## orthorhombic AgZrNSe in Pmn2_1
HSE06 results
theoretical band gap: 1.84 eV

## tetragonal Ca2Nd2Cu3O8 in I4/mmm
r²SCANh results
remark: 4f levels left out
theoretical band gap: 1.75 eV

## FeCoAl3 in P4/mmm
r²SCAN results
theoretical band gap: 0.00 eV

## monoclinic BiCuInSe4 in P2_1/m
r²SCAN+rVV10 results
theoretical band gap: 0.00 eV

## hexagonal LiCl (lithium chloride) in P6_3/mmc
HSE06 results
theoretical band gap: 7.74 eV
expt.: LiCl (Fm-3m): band gap = 9.4 eV

## orthorhombic InZrTaN4 in Imma
r²SCAN results
theoretical band gap: 0.72 eV

## monoclinic La2PNSe4 in P2_1
r²SCAN+rVV10 results
theoretical band gap: 0.96 eV

## rhombohedral NbRuS4 in R-3m
r²SCAN+rVV10 results
theoretical band gap: 0.00 eV

## FeTa3N6 in Pnma
r²SCAN results
theoretical band gap: 1.00 eV

## monoclinic CrS (chromium(II) sulfide) in P2_1/c
HSE06 results
theoretical band gap: 2.03 eV

## ZnGaAlO4 in C2/m
r²SCAN results
theoretical band gap: 3.94 eV

## cubic Cs2ScInF6 in Fm-3m
GW (G0W0@r²SCAN) results
theoretical band gap: 6.86 eV

## MnTcO3 in Pnma
r²SCAN+U results
theoretical band gap: 0.88 eV

## triclinic Fe2O(SO4)2·8H2O in P-1
r²SCAN+U+rVV10 results
theoretical band gap: 3.54 eV

## orthorhombic LiMnSe2 in Pbcn
r²SCAN results
theoretical band gap: 0.00 eV

## monoclinic Ca3Ga3As4 in C2/m
r²SCAN results
theoretical band gap: 0.63 eV

## monoclinic YScO2(O2) in C2/m, ISPIN = 1
r²SCAN results
theoretical band gap: 3.96 eV

## hexagonal ordered Mg0.75Zn0.25O in P-6m2
HSE06 results
theoretical band gap: 4.14 eV

## rhombohedral Sr(CF4)6(PF6)2 in R-3
DD-r²SCANH with spin-orbit coupling results
theoretical band gap: 15.47 eV

## cubic Pb7SnTe8 in Fm-3m
HSE06 results
remark: without spin-orbit coupling
theoretical band gap: 0.73 eV

## MnFe2Pd in Immm
r²SCAN results
theoretical band gap: 0.00 eV

## monoclinic Rb7Li5Cd3Mn2Fe2Se14 in C2
HSE06 results
theoretical band gap: 2.37 eV

## Tl2SnS3 in Pnma
r²SCAN+rVV10 results
theoretical band gap: 0.93 eV
expt.: Tl2SnS3 (C2/m): band gap = 1.44 eV (indirect)

## cubic Sc3Ga5O12 in Ia-3d
HSE06 results
theoretical band gap: 5.45 eV

## ZnAl2TaS6 in R-3m
r²SCAN+rVV10 results
theoretical band gap: 0.00 eV

## monoclinic HfMoO5 in P2_1/c
HSE06+D3 results
theoretical band gap: 3.99 eV

## monoclinic Zr2SiO6 in P2/c
r²SCAN results
theoretical band gap: 4.71 eV

## orthorhombic V2PtSnSb2 in Cmcm
r²SCAN results
theoretical band gap: 0.00 eV

## hexagonal yttrium hydroxide
HSE06 results
theoretical band gap: 5.59 eV

## LaNiB in P63/mmc
r²SCAN results
theoretical band gap: 0.00 eV

## monoclinic Ga3SbSeS2 in Cm
G0W0 with spin-orbit coupling results
theoretical band gap: 1.10 eV

## hexagonal CsGaTe2 in P6_3mc
r²SCANh results
theoretical band gap: 1.77 eV